Calculated properties

We ran r²SCAN on tetragonal RhCo3Ni2Ga6 (space group I4/mmm, tetragonal) and found that its net moment is 0.28 μB per atom. We ran DD-PBE0 on tetragonal Y2O2Te (space group I4/mmm, tetragonal) (+2% equibiaxial strain in (110)) and found that its computed smallest direct gap is 3.054 eV. We ran PBEsol on Hf4NbFe5 (space group P4/mmm) (spins alternating (100) planes) and found that its net moment is 0.00 μB per atom. We ran r²SCAN on monoclinic V2Ti3Si4 (space group P21/c, monoclinic) (+0.75% equibiaxial strain in (001)) and found that its volume is 14.5 Å³ per atom. We ran r²SCAN+D3(BJ) on monoclinic C13H10N4O5 (space group C2, monoclinic) (under 2 GPa) (remark: doubtful) and found that its mean electron mass is 2.81 electron masses. When rock-salt ZnO (space group Fm-3m) (+1.5% uniaxial strain along [001]) is calculated with r²SCAN, the computed smallest direct gap is 2.909 eV. In the lab, unstrained ZnO (adamantine, P63mc) shows a band gap of 3.3 eV (300 K). When hexagonal Xe (space group P63/mmc, hexagonal) is calculated with PET-OMat-S+D3(BJ) (machine-learned potential), the energy relative to the fcc structure is 1.34 meV/atom. We ran r²SCAN on monoclinic InAl2GaP3As (space group Pm, monoclinic) and found that its lattice constant a is 6.535 Å, its lattice constant b is 3.963 Å, its lattice constant c is 6.869 Å, its density is 3.793 g/cm³, its mean distance to the nearest neighbour is 2.395 Å and its β of the conventional cell is 90.04 °. When CsCl-type BaS (under 6 GPa) is calculated with MACE-MPA-0 (machine-learned potential), the volume is 26.0 Å³ per atom. As measured, BaS (Fm-3m) at ambient pressure has a volume of 32.58 Å³/atom (diffraction). When WReTe4 (space group Pmmn) is calculated with rev-vdW-DF2, the energy of formation is 0.06 eV per atom. We ran TPSS on monoclinic Hf4PdPtNi2Si4 (space group Pm, monoclinic) (remark: doubtful: it includes the strain energy of another functional's geometry) and found that its energy of formation is -0.77 eV per atom. When triclinic La4InGa3O12 (space group P-1, triclinic) is calculated with PET-OMat-S (machine-learned potential), the volume is 12.9 Å³ per atom. When orthorhombic Ge3Si3C4 (space group Imm2, orthorhombic) is calculated with PBEsol, the energy of formation is 0.32 eV per atom. We ran N12 on tetragonal MgAu4In2 (space group I4/mmm, tetragonal) and found that its energy of formation is -0.12 eV per atom. When 51R-SiC (space group R3m) is calculated with r²SCAN, the energy of formation is -0.36 eV per atom. In the lab, SiC (β, cubic, F-43m) shows a formation enthalpy of -0.338 eV/atom (298 K). We ran HSE03 on Ti12CO3N2 (space group Cmm2) (at 7.5 GPa) and found that its density of states within about 0.4 eV of the Fermi level is 0.406 states/eV per atom. When CdZn7Te8 (space group R3m) is calculated with Stillinger-Weber (force field), the shear modulus (Hill average) is 20.20 GPa, the Young's modulus (Hill average) is 53.45 GPa, the elastic constant C11 is 81.36 GPa, the elastic constant C12 is 37.67 GPa, the elastic constant C13 is 34.22 GPa and the elastic constant C33 is 78.87 GPa. When tetragonal MnPt3 (space group P4/mmm, tetragonal) (+2.4% equibiaxial strain in (001)) is calculated with r²SCAN, the volume is 15.2 Å³ per atom. In experiments on unstrained MnPt3 (Pm-3m), the volume is 14.80 Å³/atom (diffraction). We ran SevenNet-l3i5 (machine-learned potential) on tetragonal Ag2CuGeSe4 (space group I-4, tetragonal) and found that its elastic constant C44 is 15.40 GPa, its Poisson's ratio (Hill average) is 0.397, its longitudinal speed of sound in a polycrystal is 3.430 km/s, its transverse speed of sound in a polycrystal is 1.416 km/s and its elastic Debye temperature is 163.2 K. When FeCdIn5 (space group Ama2) is calculated with LDA, the net moment is 0.31 μB per atom. We ran HSE06+D3 on monoclinic C5H5FIN (space group P21/m, monoclinic) (under 4.5 GPa) and found that its mean electron mass is 1.08 electron masses. When rhombohedral SnSb (space group R3m, rhombohedral) is calculated with r²SCAN+rVV10, the elastic constant C33 is 32.25 GPa, the elastic constant C44 is 12.30 GPa and the Poisson's ratio (Hill average) is 0.264. When monoclinic MgCu2SiSSe3 (space group Cm, monoclinic) (ordering with Cm symmetry, 67% of pairs unlike) is calculated with HSEsol, the computed band gap is 2.14 eV. We ran r²SCAN on trigonal CoAg3C6N6 (space group P-31m, trigonal) and found that its density is 3.190 g/cm³ and its mean distance to the nearest neighbour is 1.368 Å.